{"compound": "CaScCu2Si2", "space_group": "P-3m1", "method": "SevenNet-0 (machine-learned potential)", "formation enthalpy [eV per atom]": -0.56}
{"compound": "PbSi₂CGe₂", "space_group": "Imm2, No. 44", "system": "cell parameters taken from SnSi₂CGe₂", "method": "r²SCAN+rVV10", "theoretical energy gap [eV]": 0.00}
{"compound": "Na₃BiSb₂Te₆", "space_group": "C2/m, No. 12", "method": "r2SCAN", "highest Γ-point phonon frequency of the simulation cell [cm⁻¹]": 157.9, "energy relative to the composition-weighted average of NaBiTe₂ and NaSbTe₂ in their R-3m forms [meV/atom]": 0.790}
{"compound": "fluorite CaF₂", "method": "vdW-DF-cx", "volume per atom [A^3/atom]": 13.5, "measured": "volume 13.59 Å³/atom (298 K, diffraction)"}
{"compound": "Li4ZnN2", "space_group": "R-3m", "method": "mBJ", "theoretical lowest direct band-gap energy E_dir [eV]": 2.830}
{"compound": "HfCuAl", "space_group": "P-6m2, No. 187", "method": "HSE06", "bulk modulus [GPa]": 126}
{"compound": "TaNb2Se6H3", "space_group": "Cm", "method": "SevenNet-0+D3(BJ) (machine-learned potential)", "volume per atom [A^3/atom]": 18.2}
{"compound": "Y₃PtZn₂", "space_group": "P-3m1, No. 164", "method": "PBEsol", "formation enthalpy [eV per atom]": -0.65}
{"compound": "CsKPH", "space_group": "P3m1, No. 156", "method": "B1WC", "remark": "without LO-TO splitting", "ω_max(Γ) [cm⁻¹]": 2161}
{"compound": "BeCN₂", "space_group": "I-4m2, No. 119", "system": "(001) in-plane biaxial strain of +1.5%", "method": "r2SCAN", "ε⊥ (normal to the (001) plane) [%]": -0.532}
{"compound": "Ba₂AgCuSb₂", "space_group": "P-6m2, No. 187", "system": "cell parameters taken from Ba₂AgCuAs₂", "method": "TASK", "electronic DOS in a window of about ±0.2 eV centered on the Fermi energy [states/eV per atom]": 0.042}
{"compound": "HfScAu8Zn2", "space_group": "P-1", "system": "at 4.5 GPa", "method": "r2SCAN", "remark": "without LO-TO splitting", "ω_max(Γ) [cm⁻¹]": 245}
{"compound": "defect chalcopyrite CdAl₂Se₄", "method": "GW (G0W0@r²SCAN)", "theoretical lowest direct band-gap energy E_dir [eV]": 3.586, "measured": "optical gap 2.95 eV (assuming a direct transition, at room temperature, by optical transmittance and reflectance, on a single crystal)"}
{"compound": "Lu₆As₂PSb₃", "space_group": "C2/m, No. 12", "system": "cell parameters taken from La₆As₂PSb₃", "method": "PBEsol", "avg. NN distance rNN [Å]": 3.067, "⟨dNN⟩ (Lu site, 6-fold coordination) [Å]": 3.130}
{"compound": "Mg2LaS3", "space_group": "P-3m1", "method": "r2SCAN", "electronic DOS in a window of about ±0.2 eV centered on the Fermi energy [states/eV per atom]": 0.292}
{"compound": "Sn2GeSi5", "space_group": "P3m1", "system": "+0.8% biaxial strain in the (0001) plane", "method": "HISS+SOC", "remark": "doubtful", "theoretical lowest direct band-gap energy E_dir [eV]": 0.345}
{"compound": "Pd₅Zn", "space_group": "Cmmm, No. 65", "method": "PBEsol", "min. optical phonon freq. at Γ (imag. as negative) [cm⁻¹]": 124.6}
{"compound": "AlB2-type VB2", "space_group": "P6/mmm", "method": "r2SCAN", "unit-cell edge length a [Å]": 2.985, "cell length c [Å]": 3.014, "ρ [g cm⁻³]": 5.180, "avg. NN distance rNN [Å]": 1.912, "minimum distance from B to its nearest neighbors [Å]": 1.723, "first-shell B bond distance (max.) [Å]": 1.723, "measured": "a = 2.998, c = 3.055 Å (C32 (AlB2 type)), density 5.05 g/cm³"}
{"compound": "AgHg₂AlTe₄", "space_group": "I-42m, No. 121", "system": "at 1.5 GPa", "method": "r2SCAN", "volume per atom [A^3/atom]": 32.0}
{"compound": "Nb2Fe3Co", "space_group": "R-3m", "method": "r2SCAN", "remark": "doubtful", "elastic stiffness coefficient c44 [GPa]": 89.81, "Poisson's ratio νH in the Hill approximation": 0.281, "vL (polycrystal) [km s⁻¹]": 5.957, "vt (polycrystal) [km s⁻¹]": 3.288, "θD from the mean sound velocity [K]": 456.7}
{"compound": "NaIn₃P₂Te₂", "space_group": "P-4m2, No. 115", "system": "(001) in-plane biaxial strain of -2%", "method": "HISS", "volume per atom [A^3/atom]": 30.2}
{"compound": "CaScLi₂Ga₂", "space_group": "P-3m1, No. 164", "method": "BEEF-vdW", "remark": "doubtful: the pseudopotential, basis or grid may have caused an error", "min. optical phonon freq. at Γ (imag. as negative) [cm⁻¹]": 97.18}
{"compound": "NaCaLaBr₆", "space_group": "P3, No. 143", "system": "-2.25% (11-20) biaxial strain, out-of-plane dimension fixed", "method": "HSE06", "theoretical lowest direct band-gap energy E_dir [eV]": 4.929}
{"compound": "BaMg₄Ga₂Pb", "space_group": "P4/mmm, No. 123", "method": "PET-OMAD-S (machine-learned potential)", "volume per atom [A^3/atom]": 25.7}
{"compound": "Ti₃W₅", "space_group": "Im-3m, No. 229", "method": "r2SCAN", "Poisson's ratio νH in the Hill approximation": 0.378, "vL (polycrystal) [km s⁻¹]": 4.727, "vt (polycrystal) [km s⁻¹]": 2.092, "θD from the mean sound velocity [K]": 279.7}
{"compound": "Pb₂SnSTe₂", "space_group": "P-3m1, No. 164", "method": "PET-OMat-S (machine-learned potential)", "elastic stiffness coefficient c44 [GPa]": 35.63, "Poisson's ratio νH in the Hill approximation": 0.285, "vL (polycrystal) [km s⁻¹]": 3.118, "vt (polycrystal) [km s⁻¹]": 1.709, "θD from the mean sound velocity [K]": 179.3}
{"compound": "W2NiB2", "space_group": "Immm", "method": "r²SCAN+rVV10", "electronic DOS in a window of about ±0.2 eV centered on the Fermi energy [states/eV per atom]": 0.287}
{"compound": "TiAl₂Si", "space_group": "I4/mmm, No. 139", "method": "SevenNet-l3i5 (machine-learned potential)", "G_Hill [GPa]": 30.32, "E_Hill [GPa]": 83.19, "elastic stiffness coefficient c11 [GPa]": 159.6, "elastic stiffness coefficient c12 [GPa]": 151.8, "elastic stiffness coefficient c13 [GPa]": 49.40, "elastic stiffness coefficient c33 [GPa]": 171.9}
{"compound": "Sc₂BiAsO₆", "space_group": "R3m, No. 160", "method": "HSE06", "remark": "doubtful: it includes the strain energy of another functional's geometry", "formation enthalpy [eV per atom]": -2.42}
{"compound": "Ca2Pd2Zn", "space_group": "Immm", "method": "r2SCAN", "volume per atom [A^3/atom]": 21.2}
{"compound": "Li₂BaS₂", "space_group": "I4/mmm, No. 139", "method": "HSE06", "volume per atom [A^3/atom]": 20.1}
{"compound": "Cu₆S₂Se", "space_group": "I4/mmm, No. 139", "method": "PBEsol", "remark": "without LO-TO splitting", "ω_max(Γ) [cm⁻¹]": 281}